Calculated properties

Q: What does LDA+SOC give for MoAu3 (No. 166)?
A: The calculated band gap is 0.00 eV.

Q: What does r2SCAN give for wurtzite GaP (pressure: 1 GPa)?
A: The static dielectric constant is 11.0.
In experiments on GaP (zincblende, F-43m) at ambient pressure, the static permittivity is 11.1 (298 K).

Q: What does HSE06 give for Ge5Si3 (No. 6)?
A: The calculated smallest direct gap is 0.853 eV.

Q: What does r2SCAN give for AlB3N3As (No. 6) (remark: without LO-TO splitting)?
A: The highest zone-center phonon frequency is 1116 cm-1.

Task: estimate the PET-OMat-S (machine-learned potential) result for HfV2Si6 (C222).
Answer: lowest optical phonon at the zone centre (negative if imaginary) 116.2 cm⁻¹

Task: estimate the PBEsol result for Sc2Zr2Ag (No. 139).
Answer: lowest optical phonon at the zone centre (negative if imaginary) 82.65 cm⁻¹

Task: estimate the HSE06 result for Ti2NbIr (No. 131) (remark: doubtful: it includes the strain energy of another functional's geometry).
Answer: formation energy -0.62 eV/atom

Q: What does r2SCAN+SOC give for Mg2Pd3Zn (P4/mmm)?
A: The volume is 15.1 Å³/atom.

Task: estimate the Tersoff (force field) result for ZnO (No. 156) (under biaxial strain of +1.2% in the (0001) plane) (remark: without LO-TO splitting).
Answer: highest zone-center phonon frequency 652 cm-1
As measured, unstrained ZnO (P63mc) has a highest zone-centre phonon of 551.7 cm⁻¹ (single crystal, 10 K, inelastic neutron scattering).

Q: What does r2SCAN give for MoAu5 (No. 65) (remark: not the ground state; without LO-TO splitting)?
A: The highest zone-center phonon frequency is 166 cm-1.

Task: estimate the r2SCAN+D3(BJ) result for NbMoSe3Te (No. 156) (under biaxial strain of -3% in the (0001) plane, other dimensions fixed).
Answer: mean distance to the nearest neighbour 2.573 Å, shortest distance from Mo to its first shell of neighbours 2.516 Å and longest distance from Mo to its first shell of neighbours 2.697 Å

Q: What does revTPSS give for WMoRu2 (No. 47) (same cell size and shape as WMoPt2)?
A: The density of states within about 0.2 eV of the Fermi level is 1.205 states/eV per atom and the mean Fermi velocity is 4.335 10⁵ m/s.

Task: estimate the HISS+SOC result for rock-salt SnTe.
Answer: volume 31.8 Å³/atom
In the lab, it shows a volume of 31.11 Å³/atom (diffraction).

Task: estimate the LDA result for bcc Au.
Answer: density of states within about 0.4 eV of the Fermi level 0.272 states/eV per atom

Task: estimate the optB88-vdW result for TiHfPtSe6 (No. 149).
Answer: lowest optical phonon at the zone centre (negative if imaginary) -47.62 cm⁻¹

Task: estimate the r2SCAN result for TaCu2Al (No. 123) (same cell size and shape as TaCo2Al).
Answer: calculated band gap 0.00 eV